Calculated properties

1. Li2ZnSnS4 (Pc): HSE06 calculated least direct gap 3.37 eV, calculated band gap with spin-orbit coupling 3.35 eV; vs expt.: band gap = 2.87 eV (powder, diffuse reflectance)
2. BaBe(PO4)F (Cc): r2SCAN0 calculated band gap 9.45 eV
3. NbNiB2 (Pnma): r2SCAN density 7.52 g/cm³, energy above competing phases -34 meV/atom, cohesive energy 6.54 eV/atom, states at Fermi level 0.23 per eV per atom
4. K2NaAlAs2 (Ibam): HSE06 calculated least direct gap 2.17 eV
5. ordered CaSiAs0.5P1.5 (C2): AFQMC on cohesion (against r2SCAN) correction by AFQMC to the cohesive energy -0.01 eV per atom
6. Ge2As2Se5 (P-3m1): vdW-DF-cx formation energy -0.18 eV/atom
7. matlockite-type BaBrF (P4/nmm): r2SCAN bulk modulus 41 GPa; vs expt.: bulk modulus = 42 GPa (powder, high-pressure X-ray diffraction)
8. thorium monoselenide (ThSe) (Fm-3m): PBEsol shear modulus 30 GPa, Young's modulus 83 GPa
9. magnesium chromate(VI) (MgCrO4) (Cmcm): r2SCAN shear modulus 48 GPa, Young's modulus 118 GPa
10. Hf3GeO8 (I-42m), (1 0 5) facet: r2SCAN+rVV10 surface energy 1.92 J/m2
11. zinc orthosilicate phase II: HSE06 calculated band gap 4.74 eV; vs expt.: Zn2SiO4 (willemite, R-3): band gap = 5.4 eV
12. Ba2Ru2O7 (Ima2): r2SCAN shear modulus 66 GPa, Young's modulus 171 GPa
13. BaCa2Sb2 (P-3m1): the RPA on formation and cohesion (on r2SCAN's orbitals) cohesive energy by the RPA 3.30 eV per atom, formation energy by the RPA -1.23 eV per atom
14. LiCr3O(PO4)3 (P21/m): HSE06 volume 11.6 Å³/atom
15. Na6Be8O11 (P-1), (1 0 -1) facet: r2SCAN surface energy 0.63 J/m2
16. spinel zinc manganese oxide: PBEsol+DMFT at 600 K magnetic ions' share of the states at the poorer edge of that gap 61 %